Calculated properties

DFT-PBE run on GaIn2LuO6 (space group P-6m2) finished: volumetric mass density = 7.146 g/cm³, average distance from each atom to its closest neighbor = 2.091 angstrom, unit cell dimension a = 3.508 angstrom, c lattice constant = 12.44 angstrom
DFT-PBE run on YGaO3 (space group R-3c) finished: volumetric mass density = 6.038 g/cm³, average distance from each atom to its closest neighbor = 2.039 angstrom, unit cell dimension a = 5.492 angstrom, c lattice constant = 13.05 angstrom, average of the 3 shortest interatomic distances from the Y site = 2.217 angstrom
DFT-PBE run on Ru (ruthenium) finished: volumetric mass density = 12.20 g/cm³, average distance from each atom to its closest neighbor = 2.658 angstrom, unit cell dimension a = 2.722 angstrom, c lattice constant = 4.287 angstrom, average of the 12 shortest interatomic distances from the Ru site = 2.690 angstrom [expt.: density 12.36 g/cm³ (hcp, 293 K, X-ray diffraction), a = 2.699, c = 4.273 Å (hcp)]
DFT-PBE run on A15 Ta3Si (space group Pm-3n), -1.5% uniaxial strain along [110] finished: volumetric mass density = 14.14 g/cm³, average distance from each atom to its closest neighbor = 2.626 angstrom, d_min(Ta–first shell) = 2.547 angstrom, distance from tantalum to the furthest atom in its first coordination sphere = 3.160 angstrom, average transverse strain = 0.535 % [expt.: unstrained Ta3Si (PTi3 type, P42/n): density 14.11 g/cm³]
DFT-PBEsol run on HfOS (hafnium oxysulfide) (space group P213) finished: volumetric mass density = 8.435 g/cm³, average distance from each atom to its closest neighbor = 2.224 angstrom, unit cell dimension a = 5.629 angstrom, average of the 3 shortest interatomic distances from the Hf site = 2.056 angstrom [expt.: a = 5.682 Å (single crystal, X-ray diffraction)]
DFT-PBE run on AgLi7O4 (space group P-43m) finished: volumetric mass density = 3.189 g/cm³, average distance from each atom to its closest neighbor = 2.051 angstrom, unit cell dimension a = 4.860 angstrom, average of the 10 shortest interatomic distances from the Ag site = 2.367 angstrom
DFT-PBEsol run on In3N11Si6 (space group P4bm) finished: volumetric mass density = 4.779 g/cm³, average distance from each atom to its closest neighbor = 1.800 angstrom, unit cell dimension a = 9.749 angstrom, c lattice constant = 4.877 angstrom, avg. 1NN shell distance (In site) = 2.375 angstrom
DFT-PBEsol run on Al4N2PSb (space group Pmm2) finished: volumetric mass density = 3.715 g/cm³, average distance from each atom to its closest neighbor = 2.137 angstrom, unit cell dimension a = 3.616 angstrom, lattice constant b = 3.641 angstrom, c lattice constant = 9.802 angstrom, average of the 4 shortest interatomic distances from the N site = 1.992 angstrom
DFT-PBE run on Ag (space group Fm-3m), +1% uniaxial strain along [001] finished: volumetric mass density = 10.05 g/cm³, average distance from each atom to its closest neighbor = 2.917 angstrom, d_min(Ag–first shell) = 2.917 angstrom, distance from silver to the furthest atom in its first coordination sphere = 2.939 angstrom, average transverse strain = -0.448 % [expt.: unstrained Ag (Fm-3m): density 10.5 g/cm³ (pure)]
DFT-PBEsol run on D019 GaTi3 (space group P63/mmc) finished: volumetric mass density = 5.629 g/cm³, average distance from each atom to its closest neighbor = 2.764 angstrom, unit cell dimension a = 5.625 angstrom, c lattice constant = 4.593 angstrom, average of the 12 shortest interatomic distances from the Ga site = 2.803 angstrom [expt.: a = 5.76 Å (D0_19 (Ni3Sn type))]
DFT-PBEsol run on BaMn2P2 (space group P-3m1) finished: volumetric mass density = 5.554 g/cm³, average distance from each atom to its closest neighbor = 2.421 angstrom, unit cell dimension a = 3.765 angstrom, c lattice constant = 7.528 angstrom, average of the 6 shortest interatomic distances from the Ba site = 3.171 angstrom
DFT-PBEsol run on AlC4SiTa6 (space group P-6m2) finished: volumetric mass density = 12.77 g/cm³, average distance from each atom to its closest neighbor = 2.280 angstrom, unit cell dimension a = 3.098 angstrom, c lattice constant = 18.60 angstrom, avg. 1NN shell distance (Ta site) = 2.196 angstrom